First-principles data

PBEsol gives TiS in P63/mmc (+1.6% uniaxial strain along [0001], other dimensions held) a mean distance to the nearest neighbour of 2.467 Å, a shortest distance from S to its first shell of neighbours of 2.467 Å and a longest distance from S to its first shell of neighbours of 2.467 Å. PBE+U gives Co₄TiGeO₈ in No. 8 a largest spin moment on one atom of 2.710 μB. PBEsol gives BaEuNi₄P₄ in No. 12 a net moment of 0.7 μB/atom. MACE-MPA-0 (machine-learned potential) predicts that Ni₃Al₂Sb₂ in No. 8 (+3.6% [001]/[010] shear strain) has an energy relative to the unstrained cell of 3.912 meV/atom and a shear stress of 2.140 GPa. PBEsol gives TaN in No. 194 a volume of 11 Å³/atom. Measurements on it find a volume of 9.89 Å³/atom (diffraction). MACE-MPA-0 (machine-learned potential) gives Mn₆AuInC₂ in No. 123 an elastic constant C44 of 78.85 GPa. rigid-ion Morse (force field) predicts that rhombohedral BaTiO₃ ((0001) in-plane biaxial strain of +3%) (remark: doubtful) has a volume of 13 Å³/atom. Measurements on unstrained BaTiO3 (R3m) find a volume of 12.85 Å³/atom (diffraction). LDA gives Au in No. 225 a density of states within about 0.2 eV of the Fermi level of 0.280 states/eV per atom, a mean Fermi velocity of 13.43 10⁵ m/s, a shear modulus (Hill average) of 24.34 GPa, a Young's modulus (Hill average) of 70.08 GPa, a Poisson's ratio (Hill average) of 0.440 and a longitudinal speed of sound in a polycrystal of 3.389 km/s. In experiments on it, the shear modulus is 28 GPa (fcc, polycrystal), the Young's modulus is 79 GPa (fcc, 293 K, annealed), the Poisson's ratio is 0.425 (300 K) and the longitudinal speed of sound is 3.24 km/s (polycrystal, 295 K). r2SCAN predicts that Nb₃VO₈ in No. 65 has a calculated band gap of 0.0 eV. EAM (force field) predicts that Ni₂CoPd in No. 187 (remark: without LO-TO splitting) has a top optical phonon of 293 cm-1. LDA gives HfTi₃AlN₃ in No. 164 a lattice constant a of 2.995 Å, a lattice constant c of 23.50 Å, a density of 7.116 g/cm³, a mean distance to the nearest neighbour of 2.180 Å, a shortest distance from Ti to its first shell of neighbours of 2.049 Å and a longest distance from Ti to its first shell of neighbours of 2.120 Å. r2SCAN gives CsCNS in No. 62 ((001) in-plane biaxial strain of +1%) a hole mass (harmonic mean over directions) of 4.637 m_e.